Calculated properties

When monoclinic C$_4$H$_9$Cl$_2$F$_3$O$_3$PSeSb (P2$_1$/c) (cell parameters taken from C$_4$H$_9$Cl$_2$F$_3$O$_3$PSSb) is calculated with rVV10 (remark: doubtful: two programs disagree under rVV10), the calculated minimum direct energy gap is 2.530 eV.
When monoclinic H2 I1 Li1 (P2$_1$/m) is calculated with HSE06+D3(BJ) (remark: doubtful: the k-points may have missed a band edge, or a crossing of bands), the calculated minimum direct energy gap is 5.878 eV.
We ran mTASK on C4H12I4N2 (P-1) (at 6 GPa) and found that its calculated minimum direct energy gap is 2.454 eV.
When monoclinic Ag1 In1 Te3 Zn1 (Cm) is calculated with LDA (remark: doubtful: the gap is so narrow that the bands may be crossed or inverted), the calculated minimum direct energy gap is 0.138 eV.
When rhombohedral Ag1 C1 N1 (R3m) (+1% (11$\bar{2}$0) biaxial strain) is calculated with TPSSh, the calculated minimum direct energy gap is 4.755 eV.
We ran r²SCAN on hexagonal Bi1 Li1 O2 (P6$_3$/mmc) and found that its calculated minimum direct energy gap is 2.617 eV.
We ran HSE on orthorhombic Ga2 O5 Pb2 (Immm) (cell parameters taken from Pb$_2$Al$_2$O$_5$) and found that its calculated minimum direct energy gap is 3.145 eV.
When orthorhombic In1 Sb1 Se3 (Cmc2$_1$) is calculated with HSE06+D3, the calculated minimum direct energy gap is 1.487 eV. Measurements on In1 Sb1 Se3 (Pnma) find a band gap of 0.92 eV (optical measurement).
When C14H8N2 (P21) (at 3 GPa) is calculated with DD-r²SCANH (remark: doubtful: this method may have relaxed the cell to another structure than the given one), the calculated minimum direct energy gap is 4.109 eV.
When monoclinic Br5 Pb4 Sb1 (C2/m) is calculated with MGGAC, the calculated minimum direct energy gap is 1.522 eV.
We ran r²SCAN on rhombohedral ordered Na$_{0.8}$Li$_{0.2}$I (R$\bar{3}$m) (under biaxial strain of +2% in the (11$\bar{2}$0) plane, other dimensions fixed) and found that its calculated minimum direct energy gap is 4.380 eV.
We ran DD-r²SCANH on rhombohedral S (R$\bar{3}$) (at 1.5 GPa) and found that its calculated minimum direct energy gap is 3.538 eV.
When monoclinic B1 Br1 Cl1 I1 (P2$_1$/m) (under biaxial strain of +1% in the (010) plane, other dimensions fixed) is calculated with evGW0@r²SCAN, the calculated minimum direct energy gap is 6.938 eV.
We ran GW (G0W0 from r²SCAN) on rhombohedral La2 O6 Sn1 Sr1 (R3) (+1% (0001) biaxial strain) and found that its calculated minimum direct energy gap is 5.578 eV.
When rhombohedral Fe1 Li1 O3 (R$\bar{3}$) is calculated with HSE, the calculated minimum direct energy gap is 2.713 eV and the maximum local spin moment is 2.756 Bohr magnetons.
We ran r²SCAN on orthorhombic O1 S3 Sc2 Sr1 (Cmc2$_1$) and found that its calculated minimum direct energy gap is 1.375 eV.